DFT results

W3Pb (C2/m) was studied in r2SCAN meta-GGA, where its density equals 16.12 g/cm³, its energy above competing phases equals 66 meV/atom, its cohesive energy equals 6.61 eV/atom and its states at Fermi level equals 0.42 per eV per atom.

FeCu (P4/mmm, No. 123) was studied in r2SCAN meta-GGA, where its shear modulus equals 70 GPa and its Young's modulus equals 183 GPa.

Within r2SCAN meta-GGA, pyrite-type NiS2 (Pa-3, No. 205) is found to have a net moment of 0.00 μB/atom.

Within HSE06 hybrid DFT, Se4Br2 (C2, No. 5) is found to have a theoretical least direct gap of 1.60 eV.

KLaNiN2 (P2/m) was studied in r2SCAN meta-GGA (remark: the magnetic order is undecided), where its net moment equals 0.01 μB/atom.

Within r2SCAN+rVV10, NiSnTe3 (R-3) is found to have a volume of 27.0 Å³/atom.

Be8SiC5 (I-4m2, No. 119) was studied in diffusion Monte Carlo on cohesion (with LDA's fixed nodes), where its cohesive energy by diffusion Monte Carlo equals 5.17 eV per atom.

Re4MnSi2 (C2/c, No. 15) (nonmagnetic calculation) was studied in r2SCAN meta-GGA, where its energy of formation equals -0.06 eV/atom.

TiW2Mn (F-43m, No. 216) (double counting: fixed, bands: r2scan, kelvin: 600) was studied in r2SCAN+DMFT at 600 K with a fixed double counting, paramagnetic, where its paramagnet's gap by DMFT equals 0.0 eV and its mass enhancement by DMFT equals 1.20.

Within r2SCAN+rVV10, H2Si3CO5 (Fmm2, No. 42) is found to have a bulk modulus of 26 GPa.

CaCoC (P42/mmc) (u: 6.6, j: 0.82, double counting: fixed, bands: pbesol, kelvin: 600) was studied in PBEsol+DMFT at 600 K with U = 6.6 eV, J = 0.82 eV and a fixed double counting, where its magnetic ions' share of the states at the poorer edge of the gap by DMFT, taken as 0 if there is no gap or a wide band sets it equals 0.00 %.

Cr2Co4P3 (Pm, No. 6) was studied in r2SCAN meta-GGA, where its shear modulus equals 112 GPa and its Young's modulus equals 282 GPa.

Within r2SCAN+rVV10, BiGaTiS5 (P2_1/c, No. 14) is found to have a net moment of 0.00 μB/atom.

Within r2SCAN meta-GGA, BaMgSbBr (P4/nmm) is found to have a net moment of 0.00 μB/atom.

ZnInMoO4 (Imma) was studied in r2SCAN+U, where its energy above competing phases equals 26 meV/atom.

Within DFT (PBEsol), Nb3V2Te4 (C2/m) is found to have a theoretical band gap of 0.00 eV.

Cu2RhO2F (P-3m1, No. 164) was studied in r2SCAN meta-GGA, where its energy of formation equals -0.81 eV/atom.

The (111) surface of SrAs3 (C2/m) was studied in r2SCAN meta-GGA, where its surface energy equals 0.55 J/m2.

Within r2SCAN meta-GGA, an Al2IrO6(10-12) slab (P-31c, No. 163) is found to have a surface energy of 1.27 J/m2.

Within r2SCAN meta-GGA, LaAg3Sc2O6 (P6_3/mcm, No. 193) is found to have a volume of 15.5 Å³/atom.

Within r2SCAN meta-GGA, InN (P4_2/mnm, No. 136) is found to have a volume of 16.3 Å³/atom. Experimentally, InN (P63mc) has a volume of 15.39 Å³/atom (diffraction).

Within optB86b-vdW, NaPbTe (P-3m1, No. 164) is found to have a volume of 40.4 Å³/atom.

Within r2SCAN meta-GGA, ThC (P-62m) is found to have an energy of formation of -0.08 eV/atom. Measurements on ThC (Fm-3m) find a formation enthalpy of -29.6 kcal/mol (single crystal, 298 K).

Within r2SCAN meta-GGA, Ba3Cu2Ga (P-3m1, No. 164) is found to have a density of 4.48 g/cm³, an energy above competing phases of 11 meV/atom, a cohesive energy of 2.97 eV/atom and a states at Fermi level of 0.68 per eV per atom.